DFT results

* orthorhombic strontium tantalum oxide SrTa2O6 (Pbcn, No. 60): HSE06 calculated band gap 6.0 eV; vs experiment: SrTa2O6 (phase not stated): band gap = 4.4 eV (powder)
* rhombohedral cesium zirconium bismuth nitride CsZr12Bi8N8 (R-3m, No. 166): r²SCAN density 7.66 g/cm³, energy above competing phases 64 meV/atom, cohesive energy 5.52 eV/atom, states at Fermi level 0.34 per eV per atom
* Hf2Os4SnSi (P4/mmm), (100) surface: r²SCAN (remark: may be polar) surface energy 2.3 J/m2
* CaMnTeO6 (P312): r2SCAN+U bulk modulus 116 GPa
* rhombohedral calcium molybdenum oxide Ca3MoO6 (R-3, No. 148): r²SCAN formation energy -2.9 eV/atom
* Sm3Y2Pt2Pb (Cmcm): r²SCAN (remark: 4f moments left out) largest atomic moment 0.04 μB, magnetisation 0.02 T, size of the spin polarisation at Fermi level 5 %
* Bi2Ge3O9 (P63/m): r²SCAN volume 15 Å³/atom; vs experiment: volume = 14.86 Å³/atom (diffraction)
* monoclinic As1 Bi1 Te3 (P2_1/m, No. 11): r2SCAN+rVV10 volume 33 Å³/atom
* tetragonal H4 S2 Sc2 Zr3 (I4/mmm, No. 139): r²SCAN bulk modulus 112 GPa
* tetragonal Ta-Ni-Pd compound Ta2Ni5Pd (P4/mmm, No. 123): r²SCAN bulk modulus 239 GPa
* hexagonal Ag1 As1 Ba2 Se1 (P6_3/mmc, No. 194): HSE06 calculated band gap 1.1 eV
* rhombohedral As6 Co1 Hf4 O24 (R-3, No. 148): r2SCAN+U formation energy -2.3 eV/atom
* tetragonal magnesium indium nitride Mg4In2N (I4_1/amd, No. 141): revTPSS volume 18 Å³/atom
* orthorhombic zirconium rhodium antimonide ZrRhSb (Pnma, No. 62), elements: metals: r²SCAN energy of the cheapest swap of two unlike atoms 3.68 eV
* orthorhombic Al1 Be2 Li1 S6 Zn2 (Pna2_1, No. 33): r²SCAN net magnetic moment 0.0 μB/atom
* tetragonal Ba4 Sb2 Te1 (100) (I-42d, No. 122): r2SCAN+rVV10 ionization energy 3.7 eV
* orthorhombic bismuth tantalum nitride BiTa29N50 (100) (Amm2, No. 38): r²SCAN surface energy 1.4 J/m2
* hexagonal rhenium technetium carbide Re3TcC2 (P-6m2, No. 187): r²SCAN calculated band gap 0.0 eV
* rhombohedral In2 Ni4 O12 Rh1 Ru1 (R3, No. 146): r²SCAN shear modulus 72 GPa, Young's modulus 191 GPa
* orthorhombic Al1 B12 C6 N10 (Amm2, No. 38): r2SCAN+rVV10, harmonic lowest optical phonon at Γ (negative if imaginary) by r2SCAN 23 cm⁻¹, highest phonon at Γ without the LO shift by r2SCAN 1552 cm⁻¹, lowest phonon among the waves that double the cell (negative if imaginary) by r2SCAN 12 cm⁻¹, most imaginary phonon (negative, or 0 if there is none) by r2SCAN 0 cm⁻¹, top of the phonon spectrum by r2SCAN 1604 cm⁻¹, mean phonon frequency by r2SCAN 820 cm⁻¹
* pyrochlore Ho2Ti2O7: r²SCAN bulk modulus 210 GPa; vs experiment: bulk modulus = 213 GPa (high-pressure X-ray diffraction)
* triclinic thallium gallium titanium oxide Tl9GaTi3O12 (P1, No. 1): the study of doping limits (r2SCAN, against HSE06's band edges) p-type doping limit above the valence-band top 0.98 eV, n-type doping limit below the conduction-band bottom 0.84 eV, lower doping limit 0.84 eV
* monoclinic ordered Rb0.5Li0.5O (C2/m, No. 12): r²SCAN energy above competing phases 22 meV/atom
* hexagonal platinum boride Pt3B (P6_322, No. 182): r²SCAN formation energy -0.2 eV/atom
* hexagonal C3 Ge1 Ta4 (10-10) (P6_3/mmc, No. 194): r²SCAN surface energy 2.1 J/m2
* orthorhombic Ge2 Si1 Y3 (010) (Cmcm, No. 63): r²SCAN (remark: on (010), next to Y, at a higher saddle than the lowest, with the bond at 1.19 Å) transition-state energy for splitting N2 in r2SCAN -0.03 eV
* monoclinic titanium niobium oxide Ti24Nb2O53 (C2, No. 5): r2SCAN+U net magnetic moment 0.0 μB/atom
* tetragonal Al1 F1 O4 Sr3 (P4/nmm, No. 129): HSE06 calculated least direct gap 5.11 eV
* monoclinic Bi2 S2 Se1 (C2/m, No. 12): r2SCAN+D4 volume 28 Å³/atom
* rhombohedral Ag1 At1 Cd26 Se26 (11-20) (R3m, No. 160): r²SCAN surface energy 0.3 J/m2
* cubic thulium rhodium germanide Tm3Rh4Ge13 (211) (Pm-3n, No. 223): r²SCAN surface energy 1.0 J/m2
* orthorhombic bismuth aluminum tin oxide BiAlSn2O8 (Immm, No. 71): r²SCAN density 7.13 g/cm³, energy above competing phases 61 meV/atom, cohesive energy 4.78 eV/atom